rev-vdW-DF2 run on Ag2TeCl6 (space group R3), R3 order with 33% unlike pairs (remark: doubtful: a label or description may not fit the structure that was computed) finished: configurational energy relative to the ordered R3̄ structure containing 67% unlike pairs = 49.26 meV/atom
PET-OMat-S (machine-learned potential) run on InNi₂ScN (space group P4/mmm, tetragonal) (remark: without LO-TO splitting) finished: highest optical phonon frequency at Γ = 570 cm⁻¹
HSE06 hybrid DFT run on In₄AuPdLa₁₂ (space group P6̄2m, hexagonal), -1.5% biaxial strain in the (0001) plane finished: theoretical VBM–CBM gap = 0.00 eV
PET-OMat-S (machine-learned potential) run on InFeLa₂ (space group P4/mmm, tetragonal) (remark: doubtful: it relaxed to a cell whose proportions differ from the given one's by over 8%) finished: lowest zone-center optical phonon frequency (negative if imaginary) = 46.24 cm⁻¹
r2SCAN meta-GGA run on CuAg₂Li₃ (space group Amm2, orthorhombic), -1% biaxial strain in the (001) plane finished: a = 4.410 Å, unit cell dimension b = 2.793 Å, unit-cell parameter c = 14.66 Å, D_calc = 5.520 g/cm^3, avg. NN distance rNN = 2.699 Å, minimum first-shell distance around Ag = 2.679 Å
DFT (PBEsol) run on IrFeO₄ (space group I4₁md, tetragonal) finished: ΔHf = -1.12 eV atom⁻¹
DFT (PBEsol) run on GaP (space group Pa-3), on the lattice of GaAs finished: B0 = 44 GPa [experimental value: unstrained GaP (zincblende, F-43m): bulk modulus 88.7 GPa]
DFT-LDA run on Ag₅Cr (space group Cmmm, orthorhombic) (remark: doubtful: it includes the strain energy of another functional's geometry) finished: ΔHf = 0.26 eV atom⁻¹
DFT (PBEsol) run on Cd2SeTe (space group P3m1) finished: theoretical Eg^dir = 0.156 eV
vdW-DF-C09 run on PtSCl2 (space group P-1), -2.4% biaxial strain in the (100) plane (remark: doubtful: it relaxed to a cell whose proportions differ from the given one's by over 8%) finished: average volume per atom = 20.4 Å3/atom
MS2 run on Bi₂Cd₂Sr (space group P3̄m1, trigonal) (remark: doubtful: it includes the strain energy of another functional's geometry) finished: ΔHf = -0.37 eV atom⁻¹
r2SCAN meta-GGA run on NbPd6Cu (space group Amm2), +3% biaxial strain in the (010) plane finished: d_max from Pd to its first coordination shell = 3.016 Å, strain perpendicular to the (010) plane = -2.251 %
DFT (PBEsol) run on bismuth triselenide (space group R3̄m, rhombohedral), at 2 GPa finished: average volume per atom = 25.6 Å3/atom [experimental value: Bi2Se3 (R-3m) at ambient pressure: volume 28.38 Å³/atom (diffraction)]
r2SCAN meta-GGA run on Ga₂Cu₂Ca₂Ba (space group R3̄m, rhombohedral) finished: DOS within ~0.2 eV of EF = 0.698 states/eV per atom
PBEsol+SOC run on Zn₂AgHf (space group Fm3̄m, cubic) finished: B0 = 123 GPa
BEEF-vdW run on Cd₇S₃Te₄ (space group R3m, rhombohedral) (remark: doubtful: the gap is so narrow that the bands may be crossed or inverted) finished: theoretical Eg^dir = 0.096 eV